| Crystal | Symmetry | Case | Method | Result | lab value |
|---|---|---|---|---|---|
| Mn4GeS8 | F-43m | - | r2SCAN | lattice parameter a 9.978 angstrom; crystal density 3.670 g/cm³; mean nearest-neighbor separation 2.341 angstrom; shortest interatomic contact 2.305 angstrom | - |
| åkermanite (Ca2MgSi2O7) | - | Au dopant on a Mg site, site fraction 1/4 | HSE06 | lattice parameter a 7.907 angstrom; cell parameter along the c axis 5.020 angstrom; average nearest-neighbor distance at the 4-coordinate dopant site 2.174 angstrom; change in cell volume per atom 2.139 % | - |
| A15 Mo3Pt | Pm-3n | - | r2SCAN | lattice parameter a 4.990 angstrom | a = 4.987 Å (diffraction) |
| Pd3AuBi2Sb6 | R-3 | - | r2SCAN | lattice parameter a 9.481 angstrom; cell parameter along the c axis 11.25 angstrom | - |
| BaSiSe3 | C2/m | - | HSE06 | lattice parameter a 11.53 angstrom; cell length b 9.413 angstrom; cell parameter along the c axis 5.440 angstrom; crystal density 4.539 g/cm³; mean nearest-neighbor separation 2.466 angstrom; lattice angle β of the conventional cell 94.36 degrees | - |
| VTaCSi | P-3m1 | - | r2SCAN | lattice parameter a 3.087 angstrom; cell parameter along the c axis 12.10 angstrom | - |
| niobium carbide Nb2C | P-3m1 | O dopant on a C site, site fraction 1/9 | r2SCAN | lattice parameter a 3.135 angstrom; cell parameter along the c axis 4.966 angstrom; average nearest-neighbor distance at the 6-coordinate dopant site 2.232 angstrom; change in cell volume per atom -0.180 % | - |
| Ba5Ta4O15 | P-3m1 | Ge substituting for O (site 3 of 3), 1 in 15 | r2SCAN | lattice parameter a 6.002 angstrom; cell parameter along the c axis 12.25 angstrom; average distance from the dopant atom to the nearest neighboring atom 2.565 angstrom; change in cell volume per atom 7.757 % | - |
| tungsten molybdenum carbide W2Mo5C7 | P-6m2 | Ta dopant on a Mo site (site 1 of 3), doped with 20% tantalum | r2SCAN | lattice parameter a 2.928 angstrom; cell parameter along the c axis 19.83 angstrom; average nearest-neighbor distance at the 6-coordinate dopant site 2.262 angstrom; change in cell volume per atom 1.475 % | - |
| RbTe | Pbam | - | r2SCAN | lattice parameter a 5.894 angstrom; cell length b 11.19 angstrom; cell parameter along the c axis 4.887 angstrom | a = 11.151, b = 5.854, c = 4.821 Å (Rietveld refinement of powder diffraction data, on the paper's own axes) |
| HgZnTe2 | P63mc | Al substituting for Zn, 1 in 8 | r2SCAN | lattice parameter a 4.498 angstrom; cell parameter along the c axis 14.76 angstrom; average nearest-neighbor distance at the 4-coordinate dopant site 2.692 angstrom; change in cell volume per atom 1.226 % | - |
| WRhPt14 intermetallic | P4/mmm | - | r2SCAN | lattice parameter a 5.578 angstrom; cell parameter along the c axis 7.811 angstrom | - |
| B2 RuAl | Pm-3m | Sb substituting for Al, 25% Sb | r2SCAN | lattice parameter a 3.037 angstrom; average nearest-neighbor distance at the 8-coordinate dopant site 2.630 angstrom; change in cell volume per atom 5.599 % | - |
| TiPd3 | I4/mmm | Cd substituting for Pd (site 2 of 2), 1 in 24 | r2SCAN | lattice parameter a 3.888 angstrom; cell parameter along the c axis 7.922 angstrom; average nearest-neighbor distance at the 12-coordinate dopant site 2.810 angstrom; change in cell volume per atom 0.862 % | - |
| delta-AuSn | P63/mmc | Re substituting for Sn, 1 in 16 | r2SCAN | lattice parameter a 4.322 angstrom; cell parameter along the c axis 5.622 angstrom; average nearest-neighbor distance at the 6-coordinate dopant site 2.775 angstrom; change in cell volume per atom -1.166 % | - |
| palladium boride Pd2B | Pnnm | Ga dopant on a Pd site, site fraction 1/16 | r2SCAN | lattice parameter a 4.561 angstrom; cell length b 5.286 angstrom; cell parameter along the c axis 3.184 angstrom; average nearest-neighbor distance at the 3-coordinate dopant site 2.286 angstrom; change in cell volume per atom 0.814 % | - |
| barium silver bismuth telluride BaAgBiTe3 | P21/m | Se dopant on a Te site (6-fold site), doped with 16.7% selenium | HSE06 | lattice parameter a 9.393 angstrom; cell length b 4.522 angstrom; cell parameter along the c axis 9.909 angstrom; average nearest-neighbor distance at the 6-coordinate dopant site 3.004 angstrom; change in cell volume per atom -2.312 % | - |
| cadmium zinc sulfide Cd2ZnS3 | P63mc | - | HSE06 | lattice parameter a 4.042 angstrom; cell parameter along the c axis 19.98 angstrom; crystal density 4.538 g/cm³; mean nearest-neighbor separation 2.445 angstrom; shortest interatomic contact 2.343 angstrom | - |
| calcium zirconium iron silicide CaZrFe4Si4 | P4/mmm | - | PBEsol | lattice parameter a 3.858 angstrom; cell parameter along the c axis 9.471 angstrom | - |
| Ga2AlB2P5 | Cm | S dopant on a P site (site 5 of 5), doped with 6.67% sulfur | r2SCAN | lattice parameter a 11.94 angstrom; cell length b 3.651 angstrom; cell parameter along the c axis 8.792 angstrom; average nearest-neighbor distance at the 3-coordinate dopant site 2.121 angstrom; change in cell volume per atom 1.189 % | - |
| scandium nickel gallium germanide Sc2Ni4GaGe3 | P-4m2 | Zn dopant on a Ge site (4-fold site), site fraction 1/12 | r2SCAN | lattice parameter a 3.855 angstrom; cell parameter along the c axis 9.905 angstrom; average nearest-neighbor distance at the 4-coordinate dopant site 2.420 angstrom; change in cell volume per atom -0.024 % | - |
| ordered Hg0.5Zn0.5S | - | slab cut parallel to the (100) plane, around 10 Å in thickness, indices relative to the ordered structure's axes | PBEsol | lattice parameter a 5.618 angstrom; cell length b 7.958 angstrom; mean nearest-neighbor separation 2.337 angstrom; out-of-plane distance between the outermost atoms 8.462 angstrom | - |
| Ca2Ni intermetallic | Pnma | - | r2SCAN | lattice parameter a 6.003 angstrom; cell length b 3.992 angstrom; cell parameter along the c axis 14.56 angstrom; crystal density 2.643 g/cm³; mean nearest-neighbor separation 2.714 angstrom; mean bond length at the Ni site for 2-fold coordination 2.333 angstrom | - |
| yttrium scandium nitride YScN2 | Cmmm | - | r2SCAN | lattice parameter a 4.724 angstrom; cell length b 14.07 angstrom; cell parameter along the c axis 4.724 angstrom | - |
| titanium sulfide TiS2 | I41/amd | In dopant on a Ti site, site fraction 1/8 | PBEsol | lattice parameter a 6.870 angstrom; cell parameter along the c axis 9.794 angstrom; average nearest-neighbor distance at the 6-coordinate dopant site 2.595 angstrom; change in cell volume per atom 3.664 % | - |
| La5Ru2Ga | Fmmm | Pb substituting for Ga, 1 in 4 | PBEsol | lattice parameter a 11.05 angstrom; cell length b 11.05 angstrom; cell parameter along the c axis 13.95 angstrom; average nearest-neighbor distance at the 10-coordinate dopant site 3.419 angstrom; change in cell volume per atom 1.734 % | - |
| ordered ZnS0.4Se0.6 | Cm | Fe dopant on a Zn site (site 3 of 3), site fraction 1/15 | r2SCAN | lattice parameter a 6.811 angstrom; cell length b 19.63 angstrom; cell parameter along the c axis 3.920 angstrom; average nearest-neighbor distance at the 4-coordinate dopant site 2.420 angstrom; change in cell volume per atom 0.087 % | - |
| Y3Ni6Al2 | Im-3m | La substituting for Y, 1 in 12 | r2SCAN | lattice parameter a 8.904 angstrom; average nearest-neighbor distance at the 12-coordinate dopant site 3.025 angstrom; change in cell volume per atom 0.756 % | - |
| GaBNP | C2/m | - | r2SCAN+D3(BJ) | lattice parameter a 13.12 angstrom; cell length b 3.235 angstrom; cell parameter along the c axis 5.620 angstrom; crystal density 3.802 g/cm³; mean nearest-neighbor separation 1.652 angstrom; lattice angle β of the conventional cell 113.2 degrees | - |
| barium bismuth selenide BaBiSe3 | P-1 | S dopant on a Se site (5-fold site), site fraction 1/18 | r2SCAN | lattice parameter a 5.847 angstrom; cell length b 8.084 angstrom; cell parameter along the c axis 8.346 angstrom; average nearest-neighbor distance at the 5-coordinate dopant site 3.112 angstrom; change in cell volume per atom -0.847 % | - |
| Mg2GaGe | P21/m | - | r2SCAN | lattice parameter a 5.226 angstrom; cell length b 3.981 angstrom; cell parameter along the c axis 7.817 angstrom; crystal density 4.016 g/cm³; mean nearest-neighbor separation 2.618 angstrom; lattice angle β of the conventional cell 103.8 degrees | - |
| ZrI2Cl | Amm2 | F dopant on a Cl site, doped with 25% fluorine | r2SCAN+D3(BJ) | lattice parameter a 6.305 angstrom; cell length b 12.53 angstrom; cell parameter along the c axis 7.386 angstrom; average nearest-neighbor distance at the 2-coordinate dopant site 2.148 angstrom; change in cell volume per atom 0.648 % | - |